Crystal	Symmetry	System	observed	Functional	Remark	Result
elpasolite Cs2NaScF6	Fm-3m	-	-	HSE06	-	calculated E_g 9.43 eV
tetragonal BiGa2S4(100)	No. 126	-	-	r²SCAN	-	ionization potential (IP) 6.53 eV
orthorhombic MgAlBO4(110)	No. 62	-	-	r²SCAN	-	γ_surf 1.56 J m-2
monoclinic Pt2Se3	No. 12	neutral Se vacancy	-	r²SCAN	-	net moment change per monovacancy (ΔM_vac) 0.00 μB
triclinic PdGa24B7N32	No. 1	-	-	r²SCAN	the magnetic order is undecided	largest site-resolved magnetic moment 0.32 μB; net magnetization 0.02 T; energy advantage of parallel spin alignment over the best alternative arrangement 0.0 meV per magnetic atom
tetragonal TaMo2(213)	No. 139	-	-	r²SCAN	-	vacuum work function 3.98 eV
tetragonal AuIn5Te8(001)	No. 111	-	-	r2SCAN+rVV10	-	ionization potential (IP) 5.26 eV
AgGa2AsSe2	I-4m2	-	-	r2SCANh	-	net magnetic moment μ 0.00 Bohr magnetons per atom
hexagonal ZrTiAl	No. 194	interstitial O atom	-	r²SCAN	-	E_b of one added O atom 4.41 eV; volume change on inserting one O atom 3.0 Å^3; change in total magnetization of the cell upon insertion of one O atom 0.00 μB
Sr2CoMoO6	C2/m	-	-	r2SCAN+U (on a learned potential's structures, which DFT didn't relax again where its forces were small, with any size correction from that potential's own relaxations)	-	E_m (Cu_i, lowest-barrier path) 0.412 eV
orthorhombic GeO	No. 19	-	-	r²SCAN	-	crystallographic density D_x 4.77 g/cc; formation energy with respect to competing phases 190 meV atom⁻¹; atomization energy per atom 4.53 eV per atom
monoclinic Ni8Rh15VO32	No. 8	-	-	r2SCAN+U	-	E_form -1.08 eV per atom
wurtzite-derived orthorhombic ZnSnN2	No. 33	-	-	r²SCAN	-	crystallographic density D_x 6.52 g/cc; formation energy with respect to competing phases -69 meV atom⁻¹; atomization energy per atom 3.64 eV per atom
orthorhombic AgCdAsO4	No. 62	-	-	HSE06	-	calculated E_g 2.42 eV
rhombohedral RbSmS2	No. 166	-	volume = 28.34 Å³/atom (293 K, diffraction)	r2SCAN+rVV10	-	cell volume per atom 28.2 Å3/atom
cubic Cu6SnO8	No. 225	-	-	r²SCAN	-	largest site-resolved magnetic moment 0.56 μB; net magnetization 0.00 T; energy advantage of parallel spin alignment over the best alternative arrangement -73 meV per magnetic atom
monoclinic TlAlSiO4	No. 14	-	-	HSE06	-	calculated minimum vertical gap between the valence and conduction bands 4.87 eV
orthorhombic Sc2BiTe	No. 57	-	-	r2SCAN+rVV10	-	G-modulus 40 GPa; Young's modulus E 101 GPa
orthorhombic Pr3Pd6Sb5	No. 59	-	-	r²SCAN	-	crystallographic density D_x 8.98 g/cc; formation energy with respect to competing phases -15 meV atom⁻¹; DOS at E_F 0.43 per eV per atom
monoclinic CaNb4O8	No. 8	-	-	HSE06	-	calculated E_g 0.00 eV
half-Heusler MgCuSb(110)	-	-	-	r²SCAN	-	hydrogen adsorption energy calculated with the r²SCAN functional -0.412 eV
monoclinic Pt7Ag4	No. 12	-	-	r²SCAN	-	net magnetic moment μ 0.00 Bohr magnetons per atom
hexagonal SrLaNi8B2(10-10)	No. 191	NM calculation	-	PBEsol	-	γ_surf 1.87 J m-2
tetragonal Sr2NiMoO6	-	-	-	a search for hops corrected in HSE06 (with a learned potential, which alone relaxed some or all structures)	here with no correction for the supercell's size	HSE06-calculated migration energy E_m of Cu_i along the easiest route 0.625 eV